## Sr2ScO3F [P4/nmm]
HSE06 results
theoretical widest gap near the Fermi level: 5.223 eV
theoretical gap between filled and empty levels: 5.223 eV
expt.: Sr2ScO3F (K2MgF4-type layered perovskite, I4/mmm): band gap 5.38 eV (powder, diffuse reflectance spectroscopy)

## ordered PbS0.4Te0.6 [R-3m], aluminum atom occupying a lead lattice site (site 1 of 3), site fraction 1/20
r2SCAN+rVV10+SOC results
theoretical widest gap near the Fermi level: 0.214 eV
theoretical gap between filled and empty levels: 0.000 eV

## 2H-CuAlO2 [P63/mmc]
DD-r2SCANH results
theoretical widest gap near the Fermi level: 3.965 eV
theoretical gap between filled and empty levels: 3.965 eV

## ScGeNbO6 [P42nm]
r2SCANh results
theoretical widest gap near the Fermi level: 3.452 eV
theoretical gap between filled and empty levels: 3.452 eV

## RbLiCrO4 [P63], mercury atom occupying a lithium lattice site, site fraction 1/6
evGW@r2SCAN results
remark: doubtful
theoretical widest gap near the Fermi level: 3.031 eV

## CsMg2Zn2As3 [P-4m2], K substituting for Cs, 1 in 4
HSE06 results
theoretical widest gap near the Fermi level: 1.569 eV
theoretical gap between filled and empty levels: 1.569 eV

## Tl6SI4 [P4/mnc]
HSE06 results
theoretical widest gap near the Fermi level: 2.237 eV
theoretical gap between filled and empty levels: 2.237 eV
expt.: band gap 2.04 eV (direct)

## dicalcium aluminate [Ima2]
BEEF-vdW results
theoretical widest gap near the Fermi level: 3.977 eV
theoretical gap between filled and empty levels: 3.977 eV